Computed values

arsenopyrite-type FeAsSe; r²SCAN; theoretical bandgap: 0.54 eV [experiment: band gap = 0.6 eV (Arrhenius slope of resistivity)]
As₄SO₇ [P1̄, no. 2], in the P₄SO₇ lattice; HSE06+D3; theoretical bandgap: 4.14 eV
Al₃N₂As [I4̄m2, no. 119], ε_biax = +1.5% in the (001) plane; r²SCAN; out-of-plane strain ε⊥ for the (001) orientation: -2.221 %
CsNaZnS₂ [C2/c, no. 15], -3% strain applied along the [100] axis; MACE-MPA-0+D3(BJ) (machine-learned potential); strain energy per atom: 1.425 meV/atom; σ_uniaxial (tensile > 0): -0.619 GPa
Pd₃InSn₂ [P6/mmm, no. 191], in the Ni₃InSn₂ lattice; DFT-LDA; density of states within about 0.2 eV of the Fermi energy: 0.267 states/eV per atom
HfZrTi₆Ge₄ [Amm2, no. 38]; MS-B86bl; density of states within about 0.4 eV of the Fermi energy: 0.948 states/eV per atom
Sr3GeO [Pnma], -2.4% uniaxial strain along [010]; PBEsol0 (remark: doubtful: the k-mesh, or the interpolation on it, may be too coarse); theoretical bandgap: 1.31 eV
ZnBi₂Te [R3m, no. 160]; PET-OMAD-S+D3(BJ) (machine-learned potential); minimum optical phonon frequency ω_min at the Γ point (imaginary modes negative): 27.82 cm^-1
LaRuVSi₂ [I4̄m2, no. 119]; r²SCAN; polycrystalline transverse sound velocity: 2.851 km s⁻¹; Debye temperature (elastic): 361.4 K
Ge₄SiC₅ [Cm, no. 8]; WC; density of states within about 0.2 eV of the Fermi energy: 0.119 states/eV per atom
Cd₃BeS₂Te₂ [Pm, no. 6], ε_biax = +1.5% in the (001) plane; GGA-PBEsol; hole eff. mass (directional harmonic avg.): 0.221 m_e; strain energy per atom: 3.042 meV/atom; ⟨σ∥⟩ (tension positive): 1.359 GPa
stannite Cu₂HgGeS₄; HSE12+SOC; theoretical min. direct gap: 1.607 eV [experiment: Cu2HgGeS4 (high-temperature orthorhombic, Pmn21): band gap = 1.6 eV]
Cu4Ni2SiGeO10 [Cm], +1.5% uniaxial strain along [001]; GGA-PBEsol (remark: doubtful); strain energy per atom: 1.420 meV/atom; σ_uniaxial (tensile > 0): 2.603 GPa
Fe4IrAl5 [P4/mmm], +1.6% biaxial strain in the (001) plane, other dimensions held; GGA-PBEsol; mean nearest-neighbor separation: 2.506 Å; shortest Al–neighbor distance in the first coordination shell: 2.495 Å; maximum first-shell bond length around aluminum: 3.139 Å
NiAg₃Cu₄ [Pmm2, no. 25]; EAM (force field) (remark: without LO-TO splitting); highest phonon wavenumber at q = 0 (without LO–TO splitting): 219 cm^-1
CdCN₂ [R3̄m, no. 166], ε_biax = -0.8% in the (0001) plane; GLLB-SC (remark: doubtful); hole eff. mass (directional harmonic avg.): 0.678 m_e
ScGaN₂ [Cm, no. 8]; GGA-PBEsol (remark: doubtful); electron band mass: 0.27 m_e
InGa3AsSb3 [P3m1], on the lattice of InGa3PSb3; rSCAN; reflectivity at 589 nm: 39.18 %; RI at 589 nm: 4.244; imaginary part of the refractive index at 589 nm: 0.643; RI at 193 nm: 0.994; imaginary part of the refractive index at 193 nm: 2.391
Rh8Cu [I4/mmm], at 4 GPa; vdW-DF2; atomic volume: 14.9 A^3/atom
YCu₂BiO₂Se₂ [Cm, no. 8]; GGA-PBEsol; theoretical bandgap: 0.93 eV
Sr₂ZrO₂Se₂ [I4/mmm, no. 139]; GGA-PBEsol; formation energy per atom: -2.60 eV per atom
Mn₃Ni₅ [Cmmm, no. 65]; MEAM (force field) (remark: doubtful: it relaxed to a cell whose proportions differ from the given one's by over 8%); Hill shear modulus: 63.54 GPa; E_Hill: 169.2 GPa; Poisson's ratio νH in the Hill approximation: 0.331; aggregate compressional wave velocity VP: 5.516 km s⁻¹; polycrystalline transverse sound velocity: 2.771 km s⁻¹; Debye temperature (elastic): 410.0 K
In7P5As2 [I-4m2], +3% biaxial strain in the (100) plane; r²SCAN; strain energy per atom: 18.57 meV/atom; ⟨σ∥⟩ (tension positive): 3.653 GPa
CdTeMoO₆ [P4̄2₁m, no. 113], +2% strain applied along the [110] axis; HSE; theoretical bandgap: 4.29 eV [experiment: unstrained CdTeMoO6 (tetragonal, P-421m): band gap = 3.59 eV]
C40 CrSi₂ [P6₂22, no. 180], -2% strain applied along the [112̄0] axis; r²SCAN; strain energy per atom: 6.420 meV/atom; σ_uniaxial (tensile > 0): -9.041 GPa
Co₂Fe [I4/mcm, no. 140]; GGA-PBEsol; density of states within about 0.2 eV of the Fermi energy: 1.131 states/eV per atom; near-EF spin polarization: 2.30 %; maximum local spin moment: 1.653 Bohr magnetons
C₆H₄INO [P2₁, no. 4]; GAM (remark: doubtful); hole eff. mass (directional harmonic avg.): 4.642 m_e
SrPbZn₂Cl₈ [I4̄, no. 82], in the SrCaZn₂Cl₈ lattice; HSE06+BSE; median of the energy distribution of optical transitions: 7.829 eV
In₄PAsSb₂ [Ama2, no. 40]; GGA-PBEsol; energy relative to the ordered I4̄2m structure: 0.293 meV/atom
BaSrTl₄O₄ [P2/m, no. 10]; MACE-MPA-0 (machine-learned potential) (remark: doubtful: it includes the strain energy of another functional's geometry); formation energy per atom: -1.48 eV per atom
CuO [Cmce, no. 64]; r²SCAN; a-axis lattice constant: 3.892 Å; lattice parameter b: 5.406 Å; cell length c: 7.819 Å; crystal density: 6.424 g/cc; mean nearest-neighbor separation: 1.957 Å; shortest O–neighbor distance in the first coordination shell: 1.957 Å [experiment: CuO (monoclinic, C2/c): density = 6.4 g/cm³ (298 K)]
CdBi2O6 [P-31m]; r²SCAN; formation energy per atom: -0.98 eV per atom